Within r²SCAN+SOC, LaInSi2 [P-3m1] (-4.5% biaxial strain in the (11-20) plane) is found to have a DOS near EF (about ±0.2 eV) of 0.307 states/eV per atom, a strain energy Es of 37.81 meV atom⁻¹ and a ⟨σ∥⟩ (tension positive) of -5.740 GPa. Si [Ia-3] (+1.2% uniaxial strain along [111]) was studied in DFT-r2SCAN (remark: metallic, and in good metals electrons carry most of the heat; the lattice part leaves out scattering by electrons, so may be too high), where its wavenumber of the lowest-lying optical phonon at the Brillouin zone centre (negative if imaginary) equals 174.5 1/cm, its isotropic average of the lattice thermal conductivity tensor at 300 K equals 34.27 W/m-K, its κL (⊥ c, 300 K) equals 33.61 W/m-K, its c-axis lattice thermal conductivity at 300 K equals 35.61 W/m-K and its κl,avg (300 K, no isotope scattering) equals 35.44 W/m-K. In the lab, unstrained Si (Ia-3) shows a thermal conductivity of 20 W/(m K) (polycrystal, 300 K, measured total).